Simulation summary

formula & symmetry & system & experiment & theory & result \\
\hline
cubic BN & - & - & volume = 5.91 Å³/atom (diffraction) & LDA & atomic volume 5.7 Å³ per atom \\
ZrTiN & P4/nmm, #129 & - & - & PBE & computed bandgap energy 0.00 eV \\
WMoCuAl5 & P4/mmm & - & - & MACE-MPA-0 (machine-learned potential) & atomic volume 14.3 Å³ per atom \\
tetragonal LaC$_{2}$ & - & - & formation enthalpy = -0.246 eV/atom (298 K) & r2SCAN+rVV10 & formation energy from the elements -0.39 eV per atom \\
B2 LaZn & - & - & formation enthalpy = -59.99 kJ/mol (powder, 298 K, solution calorimetry in liquid tin) & PBEsol & formation energy from the elements -0.28 eV per atom \\
rock salt SrO & Fm$\bar{3}$m, #225 & -2% (001) biaxial strain & - & PET-OMat-S (machine-learned potential) & total energy per atom referenced to zero strain 8.574 meV/atom; average in-plane stress (σ$_{xx}$ + σ$_{yy}$)/2 (tensile > 0) -4.106 GPa \\
L12 Ni3Ge & Pm-3m & - & - & r²SCAN & atomic volume 11.1 Å³ per atom \\
Sr$_{2}$AsI & R$\bar{3}$m, #166 & - & - & PBEsol & computed lowest direct band-gap energy E$_{dir}$ 1.466 eV \\